Calculated properties

## calcium telluride, slab model of the (110) surface, ~9 Å thick
r2SCAN results
calculated minimum direct energy gap: 2.160 eV

## monoclinic Al$_{4}$N$_{3}$F$_{3}$ in No. 5, (100) surface plane, 16.4 Å thick
PBE results
calculated minimum direct energy gap: 1.671 eV

## orthorhombic YScInN$_{3}$ in No. 44
HSE06 results
calculated minimum direct energy gap: 2.742 eV

## hexagonal ordered In$_{0.5}$Ga$_{0.5}$Te in No. 186, atomically thin sheet, 2L
PBE+D3(BJ) results
calculated minimum direct energy gap: 0.998 eV

## 1T-tin diselenide, atomically thin sheet, 1-layer slab
HSE06@PBE results
calculated minimum direct energy gap: 1.811 eV
expt.: bulk SnSe2 (P-3m1): smallest direct gap = 1.62 eV (optical measurement)

## cubic aluminum phosphide, (110) surface plane, 11.6 Å thick
HSE06@PBE results
calculated minimum direct energy gap: 2.440 eV
expt.: bulk AlP (F-43m): smallest direct gap = 3.6 eV (298 K)

## cubic cesium hexafluorogermanate in No. 225
MS2 results
calculated minimum direct energy gap: 6.517 eV

## orthorhombic ordered Sn$_{0.5}$Ge$_{0.5}$O$_{2}$ in No. 65, (100) surface plane, 12.9 Å thick
PBEsol results
calculated minimum direct energy gap: 0.820 eV

## tetragonal magnesium tantalate in No. 136, (001) surface plane, 4.6 Å thick
HSE06@PBE results
calculated minimum direct energy gap: 3.637 eV
expt.: MgTa2O6 (P42/mnm): optical gap = 4.28 eV (at an unstated temperature, from the absorption edge in transmission, on a single crystal)

## r-boron nitride in No. 160, atomically thin sheet, 2L
HSE06 results
calculated minimum direct energy gap: 5.950 eV
expt.: BN (hexagonal (layered), P63/mmc): smallest direct gap = 6.42 eV (film, 300 K, photocurrent excitation spectroscopy)

## wurtzite ZnSe in P63mc
HSE06+D3(BJ) results
calculated minimum direct energy gap: 2.489 eV
expt.: band gap = 2.8 eV (wurtzite, 300 K, direct)

## SiGe in Imm2, (010) surface, 3.9 Å film, hydrogen-capped
HSE06@PBE results
calculated minimum direct energy gap: 2.752 eV

## monoclinic ordered Ge$_{0.5}$Si$_{0.5}$O$_{2}$ in No. 4, (001) surface plane, 14.1 Å thick
HSE06@PBE results
calculated minimum direct energy gap: 4.585 eV

## aluminum arsenide, (110) surface plane, 12.0 Å thick
PBEsol results
calculated minimum direct energy gap: 1.486 eV
expt.: bulk AlAs (F-43m): smallest direct gap = 2.9 eV (300 K)

## Cd2Hg3SeTe4 in Imm2, (100) surface, 4.6 Å film
PBE results
calculated minimum direct energy gap: 1.649 eV

## tetragonal ordered In$_{0.25}$Ga$_{0.25}$Al$_{0.5}$N in No. 82
PBE results
calculated minimum direct energy gap: 2.100 eV

## InAlS3 in Cm
HSE06@PBE results
calculated minimum direct energy gap: 2.773 eV

## monoclinic calcium carbide-II
LDA results
calculated minimum direct energy gap: 2.561 eV

## rhombohedral In$_{4}$NP$_{2}$As in No. 160, (11-20) surface plane, 4.1 Å thick
PBE results
calculated minimum direct energy gap: 1.501 eV

## Ga2AlP2Sb, (11-20) film, about 8 Å thick (on the ordered crystal's own axes), with Bi for the outermost Sb
PBE results
calculated minimum direct energy gap: 1.230 eV

## cubic hafnium oxysulfide in No. 198, (001) surface plane, 11.3 Å thick
PBE0@PBE results
calculated minimum direct energy gap: 4.029 eV

## wurtzite silicon carbide, (10-10) surface plane, hydrogen-terminated film, 13.3 Å thick
PBE results
calculated minimum direct energy gap: 2.964 eV
expt.: bulk SiC (cubic, F-43m): smallest direct gap = 6.0 eV (300 K)

## Cd2SnO4 in Pbam
HSE06@PBE results
calculated minimum direct energy gap: 2.033 eV

## (11-20)-oriented hexagonal Pb2RbAsBr2 surface in #187, 6.4 Å film
PBEsol results
calculated minimum direct energy gap: 0.570 eV